Formula, Space group, Method, "Volume by a learned potential, on a structure that it relaxed and DFT didn't [Å³ per atom]", "Formation energy by a learned potential, on a structure that it relaxed and DFT didn't [eV per atom]", "Energy above rivals by a learned potential, on a structure that it relaxed and DFT didn't [meV per atom]", experiment
trigonal AlGe₂La₂, P3̄m1, "a learned potential, on a structure that the potential relaxed and DFT didn't", 28.19, -0.432, 409, -
orthorhombic niobium pentoxide, Immm, "a learned potential, on a structure that the potential relaxed and DFT didn't", 12.15, -2.656, 200, Nb2O5 (C2/c): volume = 11.91 Å³/atom (diffraction); Nb2O5 (phase not stated): formation enthalpy = -1940 kJ/mol (298 K)
cubic RuSc₂Sn, Fm3̄m, "a learned potential, on a structure that the potential relaxed and DFT didn't", 18.76, -0.572, 105, -
BiFeO3, Pcca, "a learned potential, on a structure that the potential relaxed and DFT didn't", 14.03, -1.444, 24, "BiFeO3 (R3c): volume = 12.46 Å³/atom (298 K, diffraction)"
monoclinic Mn₆O₉Y₂, C2/m, "a learned potential, on a structure that the potential relaxed and DFT didn't", 12.57, -2.556, 57, -
Cs5TbAu2, P4/nmm, "a learned potential, on a structure that the potential relaxed and DFT didn't", 71.65, -0.166, 127, -
tetragonal NaNiO₅Yb₂, P4/mbm, "a learned potential, on a structure that the potential relaxed and DFT didn't", 11.94, -2.563, 135, -
tetragonal Ca₃MnS₄, P4/nmm, "a learned potential, on a structure that the potential relaxed and DFT didn't", 23.04, -2.028, 107, -
Li14Si3O13, C2, "a learned potential, on a structure that the potential relaxed and DFT didn't", 9.29, -2.539, 85, -
Cs2PdBrCl4, P4/mmm, "a learned potential, on a structure that the potential relaxed and DFT didn't", 32.88, -1.451, 22, -
Mo6ReMn, I4/mmm, "a learned potential, on a structure that the potential relaxed and DFT didn't", 15.09, 0.069, 74, -
triclinic H₈MgO₈S, P1, "a learned potential, on a structure that the potential relaxed and DFT didn't", 8.92, -1.497, 23, "H8MgO8S (P21/c): volume = 8.84 Å³/atom (diffraction); H8MgO8S (P21/c): formation enthalpy = -596.7 kcal/mol, or -1.438 eV/atom (298 K)"
Al2SnTe4, Pc, "a learned potential, on a structure that the potential relaxed and DFT didn't", 33.76, -0.417, 77, -
tetragonal N₂NbSr, P4/nmm, "a learned potential, on a structure that the potential relaxed and DFT didn't", 15.67, -1.022, 165, -
NaVN2, P63/mmc, "a learned potential, on a structure that the potential relaxed and DFT didn't", 10.17, -0.507, 157, -
triclinic lithium orthoborate, P1̄, "a learned potential, on a structure that the potential relaxed and DFT didn't", 8.94, -2.475, 64, Li3BO3 (P21/c): volume = 8.74 Å³/atom (diffraction)